Formula; Symmetry; Theory; Remark; Result; measured
O₄VZr; P2₁/c; hybrid DFT (HSE06); -; "electronic permittivity 5.79; refractive index 2.41; birefringence 0.074; reflectance below the gap 0.171; electronic polarisability 9.95 Å³ per formula unit"; -
GaIn₃P₄; P-43m; hybrid DFT (HSE06); -; "electronic permittivity 9.16; refractive index 3.03; birefringence 0.000; reflectance below the gap 0.253; electronic polarisability 33.9 Å³ per formula unit"; -
alpha′-NaO₅V₂; -; r2SCAN+U and HSE06; has imaginary modes; "electronic permittivity 19.3; refractive index 4.40; birefringence 5.299; reflectance below the gap 0.396; electronic polarisability 20.0 Å³ per formula unit; highest polar longitudinal frequency 1065 cm-1"; electronic permittivity 7.7 (single crystal, along b, 300 K, oscillator fit to infrared reflectivity)
Bi₂Mo₃O₁₂; C2/c; DFT (r2SCAN); -; "electronic permittivity 4.99; ionic permittivity 23.2; refractive index 2.23; birefringence 0.139; reflectance below the gap 0.146; electronic polarisability 33.4 Å³ per formula unit"; -